According to DFT (PBE), Sc2GaN3 in P-3m1 has an elastic Debye temperature θ_D of 674.4 K. At the r2SCAN meta-GGA level, Heusler MnCo2Ga in Fm-3m shows an elastic Debye temperature θ_D of 495.1 K. Experiment gives it a Debye temperature of 360 K (L21 full Heusler, single crystal, calorimetric, specific heat). According to PET-MAD-S 1.6 (machine-learned potential), In2GaN3 in Imm2 has an elastic Debye temperature θ_D of 439.9 K. At the GFN1-xTB (tight binding) level, GaAs in P63/mmc shows an elastic Debye temperature θ_D of 204.4 K. In the lab, GaAs (F-43m) shows a Debye temperature of 362 K (273.2 K, calorimetric). At the DFT (PBE) level, beta-Si3N4 in P63/m shows an elastic Debye temperature θ_D of 936.2 K. Experiment gives Si3N4 (phase not stated) a Debye temperature of 1248 K. At the DFT (PBEsol) level, Al2CuIr in P4/mmm, No. 123 shows an elastic Debye temperature θ_D of 409.5 K. According to DFT (PBE), InN2Sc in P4/nmm, No. 129 has an elastic Debye temperature θ_D of 602.0 K. According to DFT (PBEsol), Ag6ZnSn in Pmm2 has an elastic Debye temperature θ_D of 215.6 K. At the GFN1-xTB (tight binding) level, hcp Cu in P63/mmc shows an elastic Debye temperature θ_D of 219.4 K. Experimentally, Cu (Fm-3m) has a Debye temperature of 345 K (0 K, from elastic constants). According to DFT (PBE), bcc Fe in Im-3m, No. 229 has an elastic Debye temperature θ_D of 471.9 K. When it is measured, the Debye temperature is 453 K (calorimetric, fit to whole heat capacity curve). At the DFT-LDA level, Ge3Si5Sn2 in R3m, No. 160 shows an elastic Debye temperature θ_D of 337.0 K. According to r²SCAN+D3(BJ), As2GeMg in I-42d, No. 122 (keeping the MgSiAs2 lattice) has an elastic Debye temperature θ_D of 293.0 K. According to optB86b-vdW, Co in Fm-3m, No. 225 has an elastic Debye temperature θ_D of 518.7 K. In the lab, it shows a Debye temperature of 410 K (cubic). According to WC, GaInN2 in P-4m2, No. 115 has an elastic Debye temperature θ_D of 442.5 K. At the optB88-vdW level, N2SiZn in R-3m, No. 166 shows an elastic Debye temperature θ_D of 727.2 K. According to r2SCAN meta-GGA, Ni in Fm-3m, No. 225 has an elastic Debye temperature θ_D of 518.1 K. In the lab, it shows a Debye temperature of 450 K (calorimetric, low-temperature limit). At the DFT (PBEsol) level, L10 PtZn shows an elastic Debye temperature θ_D of 304.0 K. According to SevenNet-0 (machine-learned potential), SnSi2Ge3 in Imm2 has an elastic Debye temperature θ_D of 236.4 K. According to DFT (PBEsol), NbP2 in I4/mmm, No. 139 (keeping the NbAs2 lattice) has an elastic Debye temperature θ_D of 455.4 K. According to PET-MAD-S 1.6 (machine-learned potential), AsGa2InSb2 in Cm, No. 8 has an elastic Debye temperature θ_D of 245.9 K. At the GFN1-xTB (tight binding) level, Si5Sn in Imm2, No. 44 shows an elastic Debye temperature θ_D of 416.6 K. At the SevenNet-0 (machine-learned potential) level, GaInO6Sc2 in P1, No. 1 (P1-ordered, unlike-pair fraction 57%) shows an elastic Debye temperature θ_D of 431.3 K. According to r2SCAN meta-GGA, YSc2N3 in P-3m1 has an elastic Debye temperature θ_D of 776.9 K. According to DFT (PBEsol), GaN6Sc5 in C2/m, No. 12 (keeping the Sc5InN6 lattice) has an elastic Debye temperature θ_D of 751.4 K. At the DFT (PBEsol) level, C2NbV in P4/mmm, No. 123 shows an elastic Debye temperature θ_D of 852.6 K. According to DFT (PBEsol), OsSeTe in Pmn21, No. 31 (keeping the FeTeSe lattice) has an elastic Debye temperature θ_D of 354.4 K. According to DFT-LDA, CuFeO12V4 in P-1, No. 2 has an elastic Debye temperature θ_D of 376.3 K. At the GFN1-xTB (tight binding) level, ZrSi5N8 in R-3m shows an elastic Debye temperature θ_D of 915.5 K. According to PET-MAD-S 1.6 (machine-learned potential), AlGa5N6 in Cm, No. 8 has an elastic Debye temperature θ_D of 658.8 K. According to r2SCAN meta-GGA, Ga2N3Sc in Imm2, No. 44 has an elastic Debye temperature θ_D of 531.3 K. According to r2SCAN meta-GGA, AuIn2Sb3 in Imm2, No. 44 has an elastic Debye temperature θ_D of 113.5 K. At the DFT (PBE) level, BaO2Pd in P4/mmm, No. 123 shows an elastic Debye temperature θ_D of 356.6 K.